First-principles data

- RbGa7 (R-3m): r²SCAN cell volume per atom 22 Å3/atom; vs expt.: volume 22.46 Å³/atom (diffraction)
- LiPaRh2 (Fm-3m): r²SCAN cell volume per atom 17 Å3/atom
- Zr6PdBi2 (P-62m): r²SCAN cell volume per atom 23 Å3/atom
- RuBe (Pm-3m): GGA-PBEsol cell volume per atom 10 Å3/atom
- Li3Pb (Fm-3m): r²SCAN cell volume per atom 19 Å3/atom; vs expt.: volume 18.69 Å³/atom (diffraction)
- LiIrPtAl (F-43m): r²SCAN cell volume per atom 13 Å3/atom
- Li2ZnMo2N4 (R-3m): r²SCAN cell volume per atom 10 Å3/atom
- Li2Al5Sn (P4/mmm): r²SCAN cell volume per atom 17 Å3/atom
- bismuth monochloride (C2/m): r²SCAN cell volume per atom 33 Å3/atom
- NaSbBr2F2 (Cmm2): r²SCAN cell volume per atom 25 Å3/atom
- AcBO3 (P21/m): r²SCAN cell volume per atom 14 Å3/atom
- strontianite (strontium carbonate): r²SCAN cell volume per atom 13 Å3/atom; vs expt.: volume 12.84 Å³/atom (diffraction)
- Hg2Zn2(SO4)3 (R-3c): r2SCAN+rVV10 cell volume per atom 14 Å3/atom
- TaRh3H (Pm-3m): r²SCAN cell volume per atom 12 Å3/atom
- Li2CoF4 (I4/mmm): r2SCAN+U cell volume per atom 10 Å3/atom
- Ba2SrTeO6 (C2/m): r²SCAN cell volume per atom 16 Å3/atom
- KCuZnS2 (I-4m2): r2SCAN+rVV10 cell volume per atom 20 Å3/atom
- Pd3TlH (Pm-3m): r²SCAN cell volume per atom 14 Å3/atom
- Rb3BP2 (P4_2/mnm): r2SCAN+rVV10 cell volume per atom 35 Å3/atom; vs expt.: Rb3BP2 (C2/c): volume 32.33 Å³/atom (diffraction)
- Pd2AuIn (I4/mmm): r²SCAN cell volume per atom 17 Å3/atom
- Ag2Al (Cmcm): r²SCAN cell volume per atom 16 Å3/atom
- Sb2S2BrCl (Pmc2_1): HSE06+D3 cell volume per atom 25 Å3/atom
- Li5Ta5W3O24 (R3): r²SCAN cell volume per atom 11 Å3/atom
- Ti2GaN MAX phase: r2SCAN+rVV10 cell volume per atom 13 Å3/atom